Calculated properties

Calculations on LiSbO2 (P3m1) (at 2 GPa) with r2SCAN+rVV10 (remark: doubtful: it relaxed to a cell whose proportions differ from the given one's by over 8%) yield a mean atomic volume of 15 Å3/atom.
With DFT (PBEsol), we obtain for K₂PtH₄ (#139) ([100] axis strained uniaxially by -1.6%) a lattice parameter c of 7.715 Å, a ρ of 3.720 g/cm3, a mean nearest-neighbour distance of 1.979 Å, a smallest first-neighbour distance of potassium of 2.796 Å, a longest K–neighbour distance in the first coordination sphere of 2.810 Å and an average lateral strain of 0.444 %.
Calculations on W₃MoO₁₂ (#65) with DFT (LDA) yield an E_form of -2.4 eV per atom.
With DFT (r2SCAN), we obtain for B33 ZrNi (#63) a density of states N(E) averaged over approximately E_F ± 0.2 eV of 0.564 states/eV per atom and a Fermi velocity averaged over the Fermi surface of 3.512 10⁵ m/s.
With HSE06@PBE, we obtain for SnGeSi₁₀ (#8) a theoretical bandgap energy of 1.0 eV.
Calculations on SrLiSn (#194) (+1.5% biaxial strain parallel to (0001)) with DFT (LDA) yield a strain energy of 3.316 meV/atom and an average in-plane stress (σ_xx + σ_yy)/2 (tensile > 0) of 1.373 GPa.
Calculations on Rb₆BiAs (#123) (under an applied pressure of 3 GPa) with PBE+D3 yield a theoretical direct band gap of 0.679 eV.
With DFT (PBE), we obtain for SnSi₃O₈ (#42) a mean atomic volume of 21 Å3/atom.
With DFT (PBE), we obtain for ErNi₅Sn (#62) an E_form of -0.4 eV per atom.
With DFT (PBEsol), we obtain for Cr₂AlSbSe₆ (#146) a CBM effective mass of 0.85 m_0.
Calculations on AlB2-type hafnium diboride (#191) with DFT (PBE) yield an elastic stiffness coefficient c33 of 455.5 GPa, an elastic stiffness coefficient c44 of 263.9 GPa, a Poisson's ratio from the Hill-averaged bulk and shear moduli of 0.129, a longitudinal wave speed c_L in a polycrystal of 7.205 km s⁻¹, a transverse sound velocity v_t of the polycrystalline aggregate of 4.703 km s⁻¹ and an elastic Debye temperature θ_D of 714.7 K. Experiment gives HfB2 (P6/mmm) a Poisson's ratio of 0.12 (298 K) and a Debye temperature of 550 K.
Calculations on iron(II) oxide (#119) (under an applied pressure of 1.5 GPa) with revPBE yield a density of states N(E) averaged over approximately E_F ± 0.4 eV of 1.130 states/eV per atom and a largest atomic spin magnetic moment of 2.866 Bohr magnetons. Experimentally, FeO (Fm-3m) has an ordered moment of 4.03 μB (for Fe, for the composition Fe₀.₉₉O, at 8 K, by neutron diffraction, on a powder).
Calculations on a sheet of CdMgCl4 (+3.2% biaxial strain in its plane) with PBE+D3(BJ) yield a VBM depth below vacuum of 8.0 eV.
Calculations on CuPt-ordered InGaSb2 (R3m) with DFT (PBE) yield an energy difference ΔE with respect to the P3m1 phase of -11.50 meV/atom.
With PBEsol0, we obtain for LuScAl2O6 (P21/c) a theoretical direct band gap of 5.303 eV.
Calculations on TiScO₃ (#161) with DFT (PBEsol) yield a density of states N(E) averaged over approximately E_F ± 0.2 eV of 0.403 states/eV per atom, a spin polarization ratio near the Fermi energy of 17.61 % and a largest atomic spin magnetic moment of 0.493 Bohr magnetons.